DFT results

At the vdW-DF2 level, Mo3ReS4Se4 (space group P3m1, no. 156) (under biaxial strain of -0.75% in the (0001) plane) shows a net moment of 0.03 μB/atom. According to PBEsol, Mn2SeTe (space group Cm) (+1% biaxial strain in the (010) plane) has a net moment of 0.00 μB/atom. According to HSE06, MnMoN2 (space group P-6m2, no. 187) (at a pressure of 3 GPa) has a net moment of 0.00 μB/atom. At the rSCAN level, Fe (space group I4/mmm, no. 139) shows a net moment of 0.00 μB/atom. Measurements on Fe (bct, I4/mmm) find a saturation moment per atom of 2.2 μB (40 K, 0.8 nm film on MgO(001), Au capped, polarised neutron reflection). According to LDA+U, alpha-MnSO4 has a net moment of 0.83 μB/atom. According to r²SCAN, NaSbV2O6 (space group P4mm, no. 99) has a net moment of 0.00 μB/atom. At the PBEsol level, Mn2AlSb (space group P21, no. 4) shows a net moment of 1.07 μB/atom. At the r²SCAN level, CdMnTi2O6 (space group R-3, no. 148) (R-3 site ordering, fraction of unlike pairs = 100%) shows a net moment of 0.50 μB/atom. At the r²SCAN level, MgAg2V2F14 (space group C2/m, no. 12) shows a net moment of 0.00 μB/atom. At the PW91+U level, Ba2LaFeO6 (space group Fm-3m, no. 225) shows a net moment of 0.30 μB/atom. According to r²SCAN, Mn2P3O10 (space group P21/m) has a net moment of 0.60 μB/atom. According to r²SCAN, TiW (space group P4/mmm, no. 123) (remark: doubtful) has a net moment of 0.37 μB/atom. According to PBEsol, Fe2Co2PtNi (space group P4mm, no. 99) (under biaxial strain of +3.6% in the (001) plane) has a net moment of 1.66 μB/atom. According to SCAN, Fe5Co2Ni3 (space group P2/m, no. 10) ([010] axis strained uniaxially by +2%) has a net moment of 1.93 μB/atom. At the LDA level, PrFe2GaSn (space group I4mm, no. 107) (remark: 4f moments left out) shows a net moment of 0.57 μB/atom. At the vdW-DF-cx level, O1-CoO2 shows a net moment of 0.22 μB/atom. According to r²SCAN, IrAu (space group Pm-3m, no. 221) has a net moment of 0.50 μB/atom. According to PBE+U, Cu2VSiO5 (space group P21, no. 4) has a net moment of 0.23 μB/atom. According to WC, FeCo9 (space group P-6m2, no. 187) (at a pressure of 1.5 GPa) has a net moment of 1.62 μB/atom. According to r²SCAN, CoInCu (space group P3m1, no. 156) has a net moment of 0.00 μB/atom. According to LDA, GdPt2 (space group Fd-3m, no. 227) has a net moment of 0.00 μB/atom. In experiments on it, the net moment is 2.33 μB/atom (roughly, by magnetic measurements). At the r²SCAN level, Ni3PF12 (space group Im-3m) shows a net moment of 0.31 μB/atom. At the r²SCAN level, Zn3Cr4O6F6 (space group I-43m, no. 217) shows a net moment of 0.63 μB/atom. At the r²SCAN level, LiCoF4 (space group P21/c) (remark: not the ground state) shows a net moment of 0.67 μB/atom.